Within LAK, Al3 Ir1 Rh2 Ru3 Ti3 [Imm2] (remark: doubtful: it includes the strain energy of another functional's geometry) is found to have a heat of formation of -1.1 eV/atom.
Within LDA, Al1 Ge1 Zr4 [I422] (remark: doubtful: it includes the strain energy of another functional's geometry) is found to have a heat of formation of -0.6 eV/atom.
Within rev-vdW-DF2, Br4 Cl1 I1 Zr2 [Pm] (remark: doubtful: it includes the strain energy of another functional's geometry) is found to have a heat of formation of -1.6 eV/atom.
Ge1 Hf1 Ta1 [Ima2] was studied in MACE-MPA-0 (machine-learned potential), where its heat of formation equals -0.5 eV/atom.
AgTlTe [P4/nmm] was studied in MACE-MPA-0 (machine-learned potential), where its heat of formation equals -0.2 eV/atom. Experiment gives AgTlTe (Pnma) a formation enthalpy of -0.22 eV per atom (at 298 K, by electromotive force measurements).
Cu1 Nb1 Pd1 Ru1 [Pmmm] was studied in vdW-DF2, where its heat of formation equals -0.2 eV/atom.
Within MACE-MPA-0 (machine-learned potential), Al1 Ga2 O6 Sc1 [R-3] is found to have a heat of formation of -2.6 eV/atom.
Al3 Lu1 Pt2 [P6/mmm] was studied in SOGGA, where its heat of formation equals -0.9 eV/atom.
TaMoW2 [Fm-3m] was studied in HSE06, where its heat of formation equals -0.1 eV/atom.
V3 Zr1 [Fm-3m] was studied in PBEsol, where its heat of formation equals 0.2 eV/atom.
fergusonite yttrium niobate [C2/c] was studied in LDA, where its heat of formation equals -3.6 eV/atom.
Within SevenNet-0 (machine-learned potential), spinel hafnium(IV) nitride is found to have a heat of formation of -1.7 eV/atom.